First-principles data

Experiment gives MgAl2S4 (Pnma) a band gap of 4.14 eV (single crystal, 300 K, optical energy gap). According to HSE06, MgAl2S4 (R-3m) has a calculated direct gap E_g^dir of 3.10 eV.
At the r²SCAN level, the (01-3) surface plane of Mg6Ni (P-1) (treated as non-magnetic) shows a surface energy γ of 0.82 J/m².
At the the study of adsorption in HSE06+D4 (starting from r2SCAN+rVV10's structures) level, the (010) surface plane of Ba6Mn5O16 (Cmce) shows an energy of adsorption of CO from the D4-corrected HSE06 hybrid functional of -0.37 eV.
According to r2SCAN+rVV10, Nb3Te4 (P63/m) has an elongation ratio of the Wulff shape of 1.29, a flatness of the Wulff polyhedron of 1, a largest {hkl} Wulff area fraction of 45 %, a surface energy weighted by Wulff facet area fractions of 0.723 J/m², a formation energy E_f of 5 nm NPs of -0.411 eV per atom and a sphericity Ψ of the equilibrium particle shape of 0.94.
At the r2SCAN+rVV10 level, the (211) surface plane of Sc4Ir7Ga6 (Im-3m) shows a work function φ of 4.08 eV.
According to r²SCAN, LaNiZn4 (P-6m2) has a ρ_calc of 7.49 g cm⁻³, a decomposition energy (negative if stable) of 13 meV/atom, an atomisation energy per atom of 2.75 eV per atom and a density of states at the Fermi level of 0.54 per eV per atom.
At the HSE06 level, Sc3CrO6 (R-3) shows a calculated direct gap E_g^dir of 5.03 eV.
According to r²SCAN, the (001) surface plane of Nb3Be2B4 (C2/m) has a surface energy γ of 2.82 J/m².
According to r²SCAN, GdNiO3 (Pnma) has a surface energy weighted by Wulff facet area fractions of 1.48 J/m² and a largest {hkl} Wulff area fraction of 39 %.
According to r²SCAN, the (011) surface plane of Rb4In2S5 (P-1) has a ΔE_ads of undissociated H2 at the r²SCAN level of -0.08 eV.
At the r²SCAN level, Ba2AgGa7 (P-4m2) shows a net spin moment of 0.00 μ_B/atom.
According to r²SCAN, the (102) surface plane of Pt5SiSb (P4/mmm) has a work function φ of 4.95 eV.
At the RPBE level, the (101) surface plane of ZrCoGe (Pnma) shows a RPBE adsorption energy of H of -0.88 eV, an energy of adsorption of OH (GGA-RPBE) of -1.64 eV and a RPBE adsorption energy difference ΔE_H − ΔE_OH of 0.77 eV.
At the r2SCAN+rVV10 level, AuBi (P63/mmc) shows a cell volume per atom of 25.2 A^3/atom.
According to r²SCAN, the (111) surface plane of HfSnSe (P4/nmm) has a work function φ of 3.92 eV.
At the the study of doping limits (r2SCAN, against HSE06's band edges) level, ordered AgGaTe0.5S1.5 (C2) shows an E_CBM − E_pin for n-type doping of 0.56 eV, a VBM-referenced Fermi energy at the hole-doping limit of 0.18 eV and a lower of the two doping limits, each measured into the gap from its band edge of 0.18 eV.